At the HSE06@PBE level, the Ge (001) surface [Cmcm, no. 63] (19.8 Å thick hydrogen-passivated film) (remark: doubtful: the step to a band edge, which was taken from another method's bands, may not hold here) shows a calculated electronic band gap of 0.72 eV.
According to PBE, the W₂Mo (110) surface [Cmme, no. 67] (6.4 Å slab) has a calculated electronic band gap of 0.00 eV.
According to GW (G₀W₀@PBE), Cs2Ge2Cl3Br3 [Cm] has a calculated electronic band gap of 0.80 eV.
At the PBE+D3(BJ) level, the CsCl-type CsI (110) surface (16.5 Å slab) shows a calculated electronic band gap of 3.35 eV. In experiments on CsI (B2 (CsCl type), Pm-3m), the band gap is 6.4 eV (at zero pressure).
According to PBE+D3, the (110) surface plane of stishovite (SiO₂) [P4₂/mnm, no. 136] (5.9 Å slab) has a calculated electronic band gap of 4.21 eV. As measured, bulk SiO2 (P42/mnm) has an optical gap of 8.75 eV (single crystal, 290 K, optical absorption threshold).
According to PBEsol, Fe3Co [Pmma] has a calculated electronic band gap of 0.00 eV.
At the HSE03 level, the ordered PbS₀.₅Se₀.₅ (110) surface [P4/mmm, no. 123] (6.0 Å slab) shows a calculated electronic band gap of 1.79 eV. In experiments on bulk PbS0.5Se0.5 (alloy, Fm-3m), the band gap is 0.33 eV (300 K).
At the PBE0@PBE level, PbSbS₂Br [C2/m, no. 12] shows a calculated electronic band gap of 2.48 eV.
At the rSCAN level, high-temperature clinoenstatite (MgSiO3) [C2/c] shows a calculated electronic band gap of 5.27 eV. When MgSiO3 (enstatite, Pbca) is measured, the band gap is 8.8 eV (300 K, normal-incidence specular reflectance).
At the HSE06@PBE level, a freestanding sheet of ordered GaSe₀.₆₂₅Te₀.₃₇₅ shows a calculated electronic band gap of 2.30 eV.
According to PBEsol, the (100) surface of MoGeSi [I4mm] (6.6 Å film) has a calculated electronic band gap of 0.00 eV.
At the HSE06@PBE level, the MgZnSSe (112̄0) surface [R3m, no. 160] (4.0 Å slab) shows a calculated electronic band gap of 4.04 eV.